{"formula": "Sc5InN6", "sg": "Cmmm", "case": "(001)-plane biaxial strain: -3%, cell clamped out of plane", "xc": "GGA-PBE", "calculated band gap [eV]": 0.21}
{"formula": "CaLu2FeO6", "sg": "R-3", "xc": "GGA-PBEsol", "calculated band gap [eV]": 0.00}
{"formula": "InSe", "sg": "P63/mmc", "xc": "HSE", "calculated band gap [eV]": 0.00, "expt.": "InSe (hexagonal): band gap 1.32 eV (30 K)"}
{"formula": "Sr2Ru2N3F3", "sg": "Fmm2", "xc": "GGA-PBE", "calculated band gap [eV]": 0.00}
{"formula": "InBr", "sg": "Cmcm", "case": "pressure: 1.5 GPa", "xc": "HSE06@PBE", "calculated band gap [eV]": 1.09, "expt.": "InBr (Cmcm): band gap 2.13 eV (an indirect exciton gap, at 2 K, by wavelength-modulated absorption, on a single crystal)"}
{"formula": "ordered Li2Si0.5Ge0.5O3", "sg": "Cm", "case": "uniaxial strain ε = -1.2% along [001]", "xc": "PBE+D3(BJ)", "calculated band gap [eV]": 4.32}
{"formula": "marcasite-type RuAs2", "xc": "HSE", "calculated band gap [eV]": 1.09, "expt.": "band gap 0.69 eV (powder, temperature-dependent resistivity)"}
{"formula": "1T-SnSe2", "xc": "GGA-PBEsol", "calculated band gap [eV]": 0.27, "expt.": "band gap 1.02 eV"}
{"formula": "NiFe", "sg": "P4/nmm", "case": "starting from the P4/nmm structure", "xc": "GGA-PBE", "calculated band gap [eV]": 0.00}
{"formula": "CaHBr", "sg": "P63/mmc", "case": "constrained to the CaHI lattice", "xc": "PBE0@PBE", "calculated band gap [eV]": 5.06}
{"formula": "ordered InP0.75Sb0.25", "sg": "Amm2", "case": "uniaxial strain ε = +2.4% along [010]", "xc": "HSE", "remark": "doubtful: the step to a band edge, which was taken from another method's bands, may not hold here", "calculated band gap [eV]": 0.00}
{"formula": "Li6CdO4", "sg": "P42/nmc", "case": "constrained to the Li6ZnO4 lattice", "xc": "HSE", "calculated band gap [eV]": 4.76}
{"formula": "CaZn2Cu3", "sg": "Cmmm", "case": "uniaxial strain ε = -3% along [100]", "xc": "revPBE", "calculated band gap [eV]": 0.00}
{"formula": "ordered Mg0.25Zn0.75Se", "sg": "P3m1", "xc": "HSE06@PBE", "calculated band gap [eV]": 2.29}
{"formula": "PtPdGeSi", "sg": "Pm", "case": "-3% [100] uniaxial strain, lateral dimensions fixed", "xc": "GGA-PBEsol", "calculated band gap [eV]": 0.00}
{"formula": "BiI3", "sg": "P-31m", "xc": "HSE", "calculated band gap [eV]": 2.74, "expt.": "BiI3 (R-3): band gap 1.7 eV (direct)"}